WC predicts that Mg2SrS3 (space group P-3m1) has a hole mass (harmonic mean over directions) of 0.458 m_e. DFT-LDA gives CsRb5Cl2Br4 (space group C2/m, No. 12) (remark: doubtful: it includes the strain energy of another functional's geometry) a formation energy of -2.0 eV/atom. r2SCAN meta-GGA gives Rb2LiIrI6 (space group P-3m1, No. 164) (remark: without LO-TO splitting) a highest zone-center phonon frequency of 228 cm-1. GGA-PBEsol gives YZrSnC (space group P-3m1, No. 164) (at the lattice parameters of ScZrSnC) a resistivity from phonons at 300 K (along c) of 204.6 μΩ cm. HSE06 hybrid DFT predicts that zinc silicon nitride (ZnSiN2) (space group I-42d, No. 122) has a calculated band gap of 4.7 eV. DFT-LDA predicts that low quartz (silicon(IV) oxide) (+2.25% shear, axes [1-100] and [0001]) has an energy relative to the unstrained cell of 1.054 meV/atom and a shear stress of 1.211 GPa. PET-OMat-S (machine-learned potential) gives TaNb3B4 (space group Cm, No. 8) a bulk modulus of 262 GPa. HSE06 hybrid DFT predicts that Sn3Ge2C (space group I-4m2, No. 119) (uniaxial strain ε = -1% along [001]) has a density of states within about 0.2 eV of the Fermi level of 0.042 states/eV per atom, an energy relative to the unstrained cell of 0.591 meV/atom and a uniaxial stress, positive in tension of -0.846 GPa. DFT-LDA predicts that KCaAs (space group P4/nmm, No. 129) (at the lattice parameters of KCaP) has a calculated smallest direct gap of 1.727 eV. MS1 gives SrPd2SiAs (space group I4mm, No. 107) (at the lattice parameters of SrPd2SiP) a density of states within about 0.2 eV of the Fermi level of 0.432 states/eV per atom. GGA-PBEsol predicts that Ba3SSe2 (space group P-3m1) has a mean electron effective mass of 0.41 m_e. HSE06 hybrid DFT gives HfPt (space group P4/nmm, No. 129) a calculated band gap of 0.0 eV. rev-vdW-DF2 gives PtPd (space group P-6m2, No. 187) a density of states within about 0.2 eV of the Fermi level of 2.089 states/eV per atom, a mean Fermi velocity of 2.674 10⁵ m/s and an energy relative to the CuPt type structure of 49.83 meV/atom. MACE-MPA-0 (machine-learned potential) predicts that In2GaAs3 (space group P3m1, No. 156) (at the lattice parameters of In2GaP3) (remark: without LO-TO splitting) has a highest zone-center phonon frequency of 280 cm-1. Experimentally, GaAs (F-43m) has a volume of 22.59 Å³/atom (diffraction). MS1 gives wurtzite GaAs (space group P63mc) a volume of 23 Å³/atom. HSE12s gives Li2MgCd (space group Fm-3m, No. 225) (at the lattice parameters of Li2MgIn) a density of states within about 0.2 eV of the Fermi level of 0.329 states/eV per atom and a mean Fermi velocity of 10.77 10⁵ m/s. vdW-DF-cx predicts that TaNbMn (space group Imma, No. 74) has a volume of 16 Å³/atom. r2SCAN meta-GGA predicts that Nb3W5 (space group Im-3m, No. 229) (at the lattice parameters of V3W5) has a density of states within about 0.2 eV of the Fermi level of 0.404 states/eV per atom. HSE06 hybrid DFT gives Mn2SnSe4 (space group Cmmm, No. 65) (at the lattice parameters of Mn2SnS4) a largest spin moment on one atom of 4.439 μB. CHGNet 0.3.0 (machine-learned potential) predicts that ScGaO3 (space group P63/mmc) has a lowest optical phonon at the zone centre (negative if imaginary) of -106.0 cm⁻¹. GGA-PBEsol predicts that Cd2Pb2SeS3 (space group C2) has a lowest optical phonon at the zone centre (negative if imaginary) of 42.17 cm⁻¹, a mean electronic relative permittivity of 14.79 and a long-wavelength refractive index (mean over directions) of 3.845. rVV10 gives NiGe (space group P4/nmm) (-3% biaxial strain in the (110) plane) a density of states within about 0.2 eV of the Fermi level of 0.366 states/eV per atom, a mean Fermi velocity of 5.209 10⁵ m/s, an energy relative to the unstrained cell of 24.93 meV/atom and a mean in-plane stress, positive in tension of -10.52 GPa. MACE-MPA-0 (machine-learned potential) predicts that Zn3BN3 (space group P4/mmm, No. 123) has an elastic constant C11 of 260.1 GPa, an elastic constant C12 of 58.00 GPa, an elastic constant C13 of 91.18 GPa, an elastic constant C33 of 224.2 GPa and an elastic constant C44 of 26.24 GPa. vdW-DF-C09 predicts that Al3In2NAs4 (space group Imm2) has a volume of 22 Å³/atom.